Compound; Space group; Case; Theory; Remark; Result; measured
rutile magnesium fluoride; P42/mnm, No. 136; (001) in-plane biaxial strain of -3.6%; PBEsol; -; "elastic strain energy 17.23 meV per atom; average in-plane normal stress (+ tensile, − compressive) -7.287 GPa"; -
rhombohedral Hf3Ge3N8; R3, No. 146; -; PET-OMat-S (machine-learned potential); -; lowest q = 0 optical phonon frequency ν_opt (minus sign if imaginary) 66.26 cm^-1; -
SnO; Pmn21; +1.2% biaxial strain in the (010) plane; LDA; -; atomic volume 18.1 Å³ per atom; unstrained SnO (P4/nmm): volume 17.46 Å³/atom (diffraction)
trigonal ZnCoO2; P3m1, No. 156; -; PBE; not the ground state; "highest spin moment of any atom 2.525 μ_B; ⟨vF⟩ 1.003 10⁵ m/s"; -
wurtzite aluminum antimonide; -; (0001) in-plane biaxial strain of -3%; LDA; -; effective mass of electrons 0.27 m₀; unstrained AlSb (zincblende, F-43m): electron mass 0.39 m_e (X minimum)
MoS2; -; sheet; BLYP; -; electron affinity 3.89 eV; -
rhombohedral Sn2MgO4; R3m, No. 160; -; LDA; -; energy relative to the Imma phase 129.5 meV per atom; -
LiI; Fm-3m; -; MACE-MPA-0 (machine-learned potential); -; "arithmetic mean of the Voigt and Reuss shear moduli 12.14 GPa; Young's modulus (Voigt–Reuss–Hill average) 30.14 GPa; single-crystal elastic constant C11 30.68 GPa; single-crystal elastic constant C12 13.78 GPa; single-crystal elastic constant C44 15.48 GPa; isotropic Poisson ratio (VRH) 0.241"; shear modulus 10.89 GPa (rock salt, single crystal, 295 K, Hill average of single-crystal constants, ultrasonic pulse), Young's modulus 27.45 GPa (NaCl structure, polycrystal, 298 K, Voigt-Reuss-Hill average of single-crystal constants, from single-crystal elastic constants), C11 28.5 GPa (NaCl type, 298 K, adiabatic), C12 14 GPa (single crystal, 298 K), C44 14.07 GPa (NaCl type, single crystal, 295 K), Poisson's ratio 0.261 (rock salt, single crystal, 295 K, Hill average of single-crystal constants, ultrasonic pulse)
monoclinic WCrNaS4; P2/m, No. 10; -; MACE-MPA-0 (machine-learned potential); -; formation energy from the elements -0.70 eV/atom; -
YScAlN3; Imm2; -; r2SCAN; -; formation energy from the elements -1.68 eV/atom; -
orthorhombic BiCuO2; Immm, No. 71; (010) in-plane biaxial strain of -0.75%; vdW-DF-C09; -; "elastic strain energy 1.081 meV per atom; average in-plane normal stress (+ tensile, − compressive) -1.430 GPa"; -
R-niobium(V) oxide; C2/m, No. 12; (001) in-plane biaxial strain of -1%; WC; doubtful: the result may owe much to the strain of another method's geometry; computed direct gap Eg,dir 3.107 eV; unstrained Nb2O5 (orthorhombic, Pbam): band gap 3.5 eV
Cd4Zn2S3Se3; P3m1; -; PET-OMAD-S (machine-learned potential); -; atomic volume 24.5 Å³ per atom; -
antiperovskite PbCa3O; -; 3 GPa; PET-OMAD-S (machine-learned potential); without LO-TO splitting; top zone-centre optical mode 308 cm^-1; -
AgCu3O2; R-3m; -; PBE0; -; computed direct gap Eg,dir 2.607 eV; -
orthorhombic LaLuTe6; Amm2, No. 38; [100] axis strained uniaxially by +1.2%; PBE+D3(BJ); -; "a-axis length 4.359 Å; b 4.285 Å; cell parameter along the c axis 25.51 Å; mass per unit volume 7.525 g cm⁻³; average distance from each atom to its closest neighbor 3.107 Å; shortest Lu–X distance (X in the first shell) 3.118 Å"; -